{"formula": "CsBaF₃", "sg": "Cmcm, orthorhombic", "xc": "HSE06", "calculated band gap [eV]": 8.0}
{"formula": "CsAl2F7", "sg": "R-3m", "xc": "PBE", "calculated least direct gap [eV]": 6.84}
{"formula": "Ba₂AuScO₄", "sg": "P4/mmm, tetragonal", "xc": "r²SCAN", "magnetic moment [μB/atom]": 0.0}
{"formula": "CoMnS₂", "sg": "Pmn2₁, orthorhombic", "xc": "r²SCAN", "density [g/cm³]": 3.79, "energy above competing phases [meV/atom]": 8, "cohesive energy [eV/atom]": 4.27}
{"formula": "RbLiAl₂Se₄", "sg": "Cc, monoclinic", "xc": "PBE0", "calculated band gap [eV]": 4.5}
{"formula": "orthorhombic magnesium germanium nitride", "xc": "PBE", "calculated least direct gap [eV]": 2.61, "experiment": "MgGeN2 (Pna21): band gap 4.28 eV (film, optical transmittance)"}
{"formula": "Mn₂RhPt₂", "sg": "I4/mmm, tetragonal", "xc": "r²SCAN", "magnetic moment [μB/atom]": 0.0}
{"formula": "CaCu₃V₄O₁₂", "sg": "Im3̄, cubic", "xc": "r²SCAN", "shear modulus [GPa]": 124, "Young's modulus [GPa]": 316}
{"formula": "Rb₄BaU₃O₁₂", "sg": "R3̄m, rhombohedral", "xc": "r2SCAN+rVV10", "formation energy [eV/atom]": -3.0}
{"formula": "FePd6Al", "sg": "Fm-3m", "xc": "r²SCAN", "largest atomic moment [μB]": 3.58, "magnetisation [T]": 0.00, "size of the spin polarisation at Fermi level [%]": 0.0, "lead of parallel spins over the best other order [meV per magnetic atom]": -14.7}
{"formula": "TaNbTe", "sg": "P4/nmm, tetragonal", "xc": "r2SCAN+rVV10", "remark": "the magnetic order is undecided", "largest atomic moment [μB]": 0.16, "magnetisation [T]": 0.00, "size of the spin polarisation at Fermi level [%]": 0.0, "lead of parallel spins over the best other order [meV per magnetic atom]": 0.0}
{"formula": "Y₂MnS₄", "sg": "Cmc2₁, orthorhombic", "case": "double counting: following, kelvin: 600", "xc": "PBEsol+DMFT at 600 K, paramagnetic", "gap of the paramagnet by DMFT [eV]": 1.2, "paramagnet's largest lasting local moment along one axis by DMFT [μB]": 4.8, "largest instantaneous local moment along one axis by DMFT [μB]": 4.78}
{"formula": "Sr₂TaMoO₆", "sg": "C2/m, monoclinic", "xc": "HSE06", "calculated least direct gap [eV]": 2.10}
{"formula": "Sr₂YMoO₆", "sg": "C2/m, monoclinic", "xc": "r2SCAN+U", "formation energy [eV/atom]": -3.1}
{"formula": "Sr₂(CO₃)(SO₃)", "sg": "Pm, monoclinic", "xc": "HSE06", "calculated least direct gap [eV]": 6.59}
{"formula": "Tl₃NbTe₄", "sg": "I4̄3m, cubic", "xc": "HSE06", "magnetic moment [μB/atom]": 0.0}
{"formula": "K₂NaInAs₂", "sg": "Ibam, orthorhombic", "xc": "HSEsol", "calculated band gap [eV]": 1.4}
{"formula": "LiRuO₂", "sg": "Fd3̄m, cubic", "case": "NSP calculation", "xc": "r²SCAN", "volume [Å³/atom]": 9}
{"formula": "ScCo₅", "sg": "Cmmm, orthorhombic", "xc": "r²SCAN", "largest atomic moment [μB]": 1.88, "magnetisation [T]": 1.18, "size of the spin polarisation at Fermi level [%]": 57, "lead of parallel spins over the best other order [meV per magnetic atom]": 160}
{"formula": "Li7Si2O6(AsO4)", "sg": "Cm", "xc": "HSE06", "calculated least direct gap [eV]": 6.71}
{"formula": "LaI₃ (lanthanum iodide)", "sg": "Cmcm, orthorhombic", "xc": "G0W0@r2SCAN", "calculated excess of the least direct gap over the band gap by G0W0, before the exciton [eV]": 0.26}
{"formula": "CaNb₂N₂", "sg": "P6₃/mmc, hexagonal", "xc": "r²SCAN", "shear modulus [GPa]": 128, "Young's modulus [GPa]": 316}
{"formula": "Cs₃AsCl₆", "sg": "R3̄c, rhombohedral", "xc": "HSE06", "calculated least direct gap [eV]": 4.51}
{"formula": "NaInS₂", "sg": "R3̄m, rhombohedral", "xc": "DD-RSH-CAM with spin-orbit coupling", "calculated band gap [eV]": 3.5, "experiment": "band gap 2.3 eV"}